Simulation summary

BaBOF3 (P21/c)
functional: the RPA on formation and cohesion (on r²SCAN's orbitals)
atomisation energy per atom within the random phase approximation (RPA): 5.54 eV/atom
formation energy E_f at the RPA level: -3.53 eV/atom

CaLiAs (No. 62)
functional: the RPA on formation and cohesion (on r²SCAN's orbitals)
atomisation energy per atom within the random phase approximation (RPA): 3.11 eV/atom

Nb3Si2 (P4/mbm)
functional: the RPA on formation and cohesion (on r²SCAN's orbitals)
atomisation energy per atom within the random phase approximation (RPA): 6.62 eV/atom
formation energy E_f at the RPA level: -0.654 eV/atom

CuMg₂ (No. 70)
functional: the RPA on formation and cohesion (on r²SCAN's orbitals)
atomisation energy per atom within the random phase approximation (RPA): 2.10 eV/atom
formation energy E_f at the RPA level: -0.10 eV/atom
expt.: formation enthalpy = -29.41 kJ/mol (calorimetry)